{"formula": "WMoRhCu", "sg": "Pmmm", "xc": "DFT-LDA", "volume [A^3/atom]": 14}
{"formula": "In3 N2 P1", "sg": "#119", "xc": "PET-OMAD-S (machine-learned potential)", "volume [A^3/atom]": 18}
{"formula": "Hg2Mg4SeTe5", "sg": "P3m1", "case": "-0.8% uniaxial strain along [11-20]", "xc": "PET-OMat-S (machine-learned potential)", "volume [A^3/atom]": 34}
{"formula": "3R-CuInO₂", "case": "-0.75% strain applied along the [112̄0] axis", "xc": "AM05", "volume [A^3/atom]": 14, "experiment": "unstrained CuInO2 (R-3m): volume 13.60 Å³/atom (diffraction)"}
{"formula": "Ca1 Co1 Ga1 La1", "sg": "#216", "xc": "PET-OMat-S (machine-learned potential)", "remark": "not the ground state", "volume [A^3/atom]": 24}
{"formula": "Ga1 P1 S2 Sc4", "sg": "#10", "xc": "HISS+SOC", "volume [A^3/atom]": 19}
{"formula": "Sn3Pb3S2Se4", "sg": "C2", "case": "+1% biaxial strain in the (010) plane", "xc": "N12", "volume [A^3/atom]": 28}
{"formula": "A15 Ta₃Au", "case": "-0.5% (001) biaxial strain", "xc": "DFT (PBEsol)", "volume [A^3/atom]": 17, "experiment": "unstrained Ta3Au (Pm-3n): volume 17.78 Å³/atom (diffraction)"}
{"formula": "Br1 I3 Sn1", "sg": "#4", "case": "at a pressure of 1 GPa", "xc": "PET-OMAD-S+D3(BJ) (machine-learned potential)", "volume [A^3/atom]": 35}
{"formula": "Al1 Li1 O2", "sg": "#122", "xc": "DFT (PBEsol)", "volume [A^3/atom]": 10, "experiment": "Al1 Li1 O2 (P41212): volume 10.43 Å³/atom (345 K, diffraction)"}
{"formula": "Mg2 Ni1 Zn1", "sg": "#123", "xc": "TPSS", "volume [A^3/atom]": 15}
{"formula": "Pd2 Sn1 Y1", "sg": "#225", "xc": "MACE-MPA-0 (machine-learned potential)", "volume [A^3/atom]": 20, "experiment": "volume 18.96 Å³/atom (diffraction)"}
{"formula": "Al6 As4 In1 Sb3", "sg": "#12", "case": "at a pressure of 4 GPa", "xc": "DFT-LDA", "volume [A^3/atom]": 19}
{"formula": "C2 Ca1 Ni1", "sg": "#38", "xc": "DFT (r2SCAN)", "volume [A^3/atom]": 13}
{"formula": "CsCl-type VRu", "case": "+4.5% strain applied along the [111] axis", "xc": "OFR2", "volume [A^3/atom]": 13, "experiment": "unstrained VRu (Pm-3m): volume 13.50 Å³/atom (diffraction)"}
{"formula": "Cu2 O3 Sr1", "sg": "#65", "xc": "DFT (PBEsol)", "volume [A^3/atom]": 13}